First-principles data

## AsGa2P (P3m1), at 1.5 GPa
DFT (PBEsol) results
lattice parameter a: 3.884 Å
c-axis length: 6.409 Å
mass per unit volume: 4.866 g/cm^3
mean nearest-neighbour distance: 2.367 Å
d_min(Ga–first shell): 2.349 Å
first-shell Ga bond distance (max.): 2.439 Å

## As2CuGaRb (P-4m2)
DFT (LDA) results
lattice parameter a: 3.859 Å
c-axis length: 8.382 Å
mass per unit volume: 4.904 g/cm^3
mean nearest-neighbour distance: 2.631 Å

## Cu7Ir (P4/mmm), +1.5% uniaxial strain parallel to [110]
DFT (PBEsol) results
lattice parameter a: 3.662 Å
c-axis length: 7.092 Å
mass per unit volume: 11.12 g/cm^3
mean nearest-neighbour distance: 2.531 Å
d_min(Ir–first shell): 2.574 Å
first-shell Ir bond distance (max.): 2.605 Å

## CoNiPt2 (Cmmm), biaxially strained by +1% in the (010) plane
DFT (PBEsol) results
lattice parameter a: 5.399 Å
b: 7.135 Å
c-axis length: 2.698 Å
mass per unit volume: 16.23 g/cm^3
mean nearest-neighbour distance: 2.612 Å
d_min(Pt–first shell): 2.612 Å

## Ca2Br3Cl (Pm), -1.2% uniaxial strain along [001]
DFT (r2SCAN) results
lattice parameter a: 6.560 Å
b: 4.309 Å
c-axis length: 6.745 Å
mass per unit volume: 3.097 g/cm^3
mean nearest-neighbour distance: 2.827 Å
d_min(Cl–first shell): 2.758 Å

## tetragonal S2Si (I-42d)
DFT (PBEsol) results
lattice parameter a: 5.491 Å
c-axis length: 8.618 Å
mass per unit volume: 2.357 g/cm^3
mean nearest-neighbour distance: 2.140 Å
experimental value: a = 5.42, c = 8.718 Å (X-ray diffraction); S2Si (orthorhombic, Ibam): density 2.02 g/cm³

## Al2O3 (R-3)
DFT (PBEsol) results
lattice parameter a: 4.814 Å
c-axis length: 13.45 Å
mass per unit volume: 3.764 g/cm^3
mean nearest-neighbour distance: 1.853 Å
experimental value: Al2O3 (phase not stated): density 3.95 g/cm³ (fiber)

## GeSiTa (Fdd2), +1.5% uniaxial strain parallel to [100]
DFT (r2SCAN) results
lattice parameter a: 4.939 Å
b: 8.673 Å
c-axis length: 8.702 Å
mass per unit volume: 10.04 g/cm^3
mean nearest-neighbour distance: 2.570 Å
d_min(Si–first shell): 2.539 Å

## NaFeF3 (Cmcm)
PBE+U results
lattice parameter a: 3.172 Å
b: 10.40 Å
c-axis length: 7.525 Å
experimental value: a = 3.138, b = 10.209, c = 7.459 Å (300 K, diffraction, on the paper's own axes)

## Mo2N3W (C2/m), +2.4% uniaxial strain parallel to [001]
DFT (PBEsol) results
lattice parameter a: 14.62 Å
b: 2.808 Å
c-axis length: 5.812 Å
mass per unit volume: 11.63 g/cm^3
mean nearest-neighbour distance: 2.169 Å
d_min(W–first shell): 2.160 Å

## TiNi (P4/nmm), at 7.5 GPa
DFT (PBEsol) results
lattice parameter a: 3.009 Å
c-axis length: 5.542 Å
mass per unit volume: 7.051 g/cm^3
mean nearest-neighbour distance: 2.445 Å
experimental value: TiNi (phase not stated) at ambient pressure: density 6.5 g/cm³ (296 K, Nitinol 55, 55 wt% Ni)

## FeAs2 (Pnnm)
DFT (PBE) results
lattice parameter a: 5.304 Å
b: 5.989 Å
c-axis length: 2.886 Å
mass per unit volume: 7.451 g/cm^3
mean nearest-neighbour distance: 2.361 Å
experimental value: a = 5.268, b = 5.963, c = 2.901 Å (diffraction, on the paper's own axes), density 7.476 g/cm³ (loellingite, 299 K, X-ray cell volume)

## HgMg3STe3 (Pmm2), -1% uniaxial strain parallel to [100]
DFT (PBEsol) results
lattice parameter a: 4.408 Å
b: 8.955 Å
c-axis length: 6.229 Å
mass per unit volume: 4.650 g/cm^3
mean nearest-neighbour distance: 2.626 Å
d_min(S–first shell): 2.446 Å

## Cd3MgS2Se2 (Cm)
DFT (PBEsol) results
lattice parameter a: 13.88 Å
b: 4.192 Å
c-axis length: 7.236 Å
mass per unit volume: 4.677 g/cm^3
mean nearest-neighbour distance: 2.515 Å
lattice angle β of the conventional cell: 100.1 deg

## Ruddlesden-Popper Sr3Fe2O6 (I4/mmm), -2.4% biaxial strain in the (110) plane
DFT (PBE) results
lattice parameter a: 3.873 Å
c-axis length: 19.73 Å
mass per unit volume: 5.283 g/cm^3
mean nearest-neighbour distance: 2.085 Å
d_min(O–first shell): 1.923 Å
first-shell O bond distance (max.): 1.956 Å

## sarcopside-type Ni3P2O8 (P21/c)
DFT (PBEsol) results
lattice parameter a: 5.770 Å
b: 4.663 Å
c-axis length: 10.06 Å
mass per unit volume: 4.491 g/cm^3
mean nearest-neighbour distance: 1.660 Å
lattice angle β of the conventional cell: 91.13 deg
experimental value: a = 5.831, b = 4.698, c = 10.11 Å (powder X-ray Rietveld refinement, on the paper's own axes)

## CrNi3 (R-3m), biaxially strained by -2.4% in the (0001) plane
DFT (PBE) results
lattice parameter a: 2.430 Å
c-axis length: 24.97 Å
mass per unit volume: 8.898 g/cm^3
mean nearest-neighbour distance: 2.430 Å
d_min(Ni–first shell): 2.430 Å
first-shell Ni bond distance (max.): 2.518 Å

## ilmenite-type MnNiO3 (R-3), +1.5% uniaxial strain along [1-100]
DFT (PBE) results
remark: not the ground state
lattice parameter a: 5.010 Å
c-axis length: 13.60 Å
mass per unit volume: 5.504 g/cm^3
mean nearest-neighbour distance: 1.938 Å
d_min(Mn–first shell): 1.917 Å
first-shell Mn bond distance (max.): 1.956 Å
experimental value: unstrained MnNiO3 (ilmenite, R-3): a = 4.905 Å (298 K)

## CSi5Sn2 (Cmm2), -1% uniaxial strain parallel to [100]
DFT (PBEsol) results
lattice parameter a: 7.468 Å
b: 7.761 Å
c-axis length: 5.557 Å
mass per unit volume: 4.019 g/cm^3
mean nearest-neighbour distance: 2.194 Å
d_min(C–first shell): 1.972 Å

## Co8LaSi5 (I4/mcm)
DFT (PBE) results
lattice parameter a: 7.782 Å
c-axis length: 11.52 Å

## CdPbS2 (P4/mmm)
DFT (PBE) results
lattice parameter a: 4.085 Å
c-axis length: 5.765 Å
mass per unit volume: 6.622 g/cm^3
mean nearest-neighbour distance: 2.883 Å
d_min(S–first shell): 2.883 Å
first-shell S bond distance (max.): 2.889 Å

## SSn3Te2 (P-3m1), -1% uniaxial strain parallel to [0001]
DFT (PBEsol) results
lattice parameter a: 4.342 Å
c-axis length: 10.39 Å
mass per unit volume: 6.299 g/cm^3
mean nearest-neighbour distance: 3.014 Å
d_min(Sn–first shell): 2.905 Å
first-shell Sn bond distance (max.): 3.125 Å

## Al2BaHfO6 (P4/mmm), at 2.5 GPa
DFT (r2SCAN) results
lattice parameter a: 3.727 Å
c-axis length: 7.416 Å
mass per unit volume: 7.508 g/cm^3
mean nearest-neighbour distance: 1.987 Å
d_min(Ba–first shell): 2.635 Å
first-shell Ba bond distance (max.): 2.838 Å

## MoSSe3W (P3m1)
rVV10 results
lattice parameter a: 3.324 Å
c-axis length: 12.99 Å
mass per unit volume: 7.330 g/cm^3
mean nearest-neighbour distance: 2.534 Å

## AlBi2Ga (P3m1), -0.8% uniaxial strain parallel to [0001]
DFT (PBEsol) results
lattice parameter a: 4.480 Å
c-axis length: 7.298 Å
mass per unit volume: 6.738 g/cm^3
mean nearest-neighbour distance: 2.738 Å
d_min(Bi–first shell): 2.736 Å
first-shell Bi bond distance (max.): 2.754 Å

## Co3NiSi8 (I4/mmm), biaxially strained by +2% in the (001) plane
DFT (PBE) results
lattice parameter a: 5.495 Å
c-axis length: 10.49 Å
mass per unit volume: 4.823 g/cm^3
mean nearest-neighbour distance: 2.337 Å
d_min(Co–first shell): 2.334 Å
first-shell Co bond distance (max.): 2.339 Å

## AlIn2N5Sc2 (I4mm), +2.4% uniaxial strain parallel to [001]
DFT (PBE) results
lattice parameter a: 3.186 Å
c-axis length: 23.15 Å
mass per unit volume: 5.887 g/cm^3
mean nearest-neighbour distance: 2.170 Å
d_min(N–first shell): 2.057 Å
first-shell N bond distance (max.): 2.713 Å

## Pd3Pb2S2 (R-3m), -2% uniaxial strain along [11-20]
DFT (PBEsol) results
lattice parameter a: 5.952 Å
c-axis length: 13.88 Å
mass per unit volume: 9.472 g/cm^3
mean nearest-neighbour distance: 2.493 Å
d_min(Pd–first shell): 2.335 Å
first-shell Pd bond distance (max.): 2.339 Å
experimental value: unstrained Pd3Pb2S2 (laflammeite, monoclinic): density 9.41 g/cm³ (natural mineral, calculated from X-ray cell)

## Cs4V2Ga7 (R-3m)
DFT (PBE) results
lattice parameter a: 6.785 Å
c-axis length: 30.21 Å

## NbO4V (Cmmm), +2.4% uniaxial strain parallel to [100]
DFT (PBEsol) results
lattice parameter a: 6.726 Å
b: 6.673 Å
c-axis length: 2.922 Å
mass per unit volume: 5.263 g/cm^3
mean nearest-neighbour distance: 1.977 Å
d_min(Nb–first shell): 2.002 Å

## Pd3Pt2RuSi3 (Pm), -1.5% uniaxial strain parallel to [100]
DFT (r2SCAN) results
lattice parameter a: 6.054 Å
b: 3.707 Å
c-axis length: 6.219 Å
mass per unit volume: 11.43 g/cm^3
mean nearest-neighbour distance: 2.408 Å
d_min(Si–first shell): 2.343 Å

## CuAlTi2O6 (R3), -1% uniaxial strain along [1-100]
DFT (PBE) results
lattice parameter a: 5.022 Å
c-axis length: 13.66 Å
mass per unit volume: 4.679 g/cm^3
mean nearest-neighbour distance: 1.905 Å
d_min(Al–first shell): 1.904 Å
first-shell Al bond distance (max.): 2.000 Å